DFT results

- In2AlAs3 (P3m1), (11-20) surface, 6.4 Å film: PBE valence band maximum below the vacuum level 5.09 eV
- TaVO₅ (P2₁/m, no. 11), (010) face, film 3.7 angstroms in thickness: vdW-DF-cx valence band maximum below the vacuum level 6.63 eV
- NaZnP (P4/nmm), (100) surface, 10.0 Å film: HSEsol valence band maximum below the vacuum level 4.24 eV
- B6N3AsP2 (P31m), (10-10) surface, 13.0 Å film: LDA valence band maximum below the vacuum level 4.42 eV
- elemental silicon-I, (110) face, film thickness: 5.8 Å, termination: H: PBEsol valence band maximum below the vacuum level 4.83 eV
- MgZnO₂, (110)-cut slab, roughly 8 Å in thickness, a {100} face of the cubic parent, outermost zinc substituted with tin: PBEsol valence band maximum below the vacuum level 4.66 eV
- rhombohedral diantimony triselenide (R3̄m, no. 166), nanosheet, 1 ML: PBE+D3(BJ) valence band maximum below the vacuum level 5.39 eV [experiment: Sb2Se3 (orthorhombic, Pbnm setting, Pnma): ionisation energy = 5.13 eV ((100) face, XPS valence band edge and secondary electron cut-off)]
- InGaP₂ (P3m1, no. 156), (112̄0) face, film 4.0 angstroms in thickness: PBEsol valence band maximum below the vacuum level 5.69 eV
- 2H-carborundum, (101̄0) face, film thickness: 10.7 Å, termination: H: PBE0@PBE valence band maximum below the vacuum level 5.92 eV
- BP (boron monophosphide), (110)-cut slab, ~10 Å thick, outermost P replaced by As: PBEsol valence band maximum below the vacuum level 5.20 eV
- MgCdZn₂Te₄ (Cm, no. 8), (010) face, film 4.5 angstroms in thickness: PBE valence band maximum below the vacuum level 5.53 eV
- ZnF₂ (zinc(II) fluoride), (001)-cut slab, ~8 Å thick, outermost Zn replaced by Hg: HSE06@PBE valence band maximum below the vacuum level 8.70 eV